Task: estimate the DFT (r2SCAN) result for Ni2YSi2 [I4/mmm, no. 139].
Answer: electronic DOS in a window of about ±0.2 eV centered on the Fermi energy 0.582 states/eV per atom, direction-averaged Drude plasma frequency 5.067 eV, intraband plasma energy for polarisation parallel to the basal plane 4.586 eV, Drude plasma energy ħω_p along the c axis 5.912 eV, direction-averaged resistivity scaling figure of merit (ρ0λ) 10.39 10⁻¹⁶ Ω m² and in-plane ρ0 × λ (⊥ c) 11.76 10⁻¹⁶ Ω m²

Task: estimate the DFT (PBEsol) result for CsCl-type RuZr (at a pressure of 6 GPa).
Answer: volume 16.4 A^3/atom
When RuZr (Pm-3m) at ambient pressure is measured, the volume is 17.16 Å³/atom (diffraction).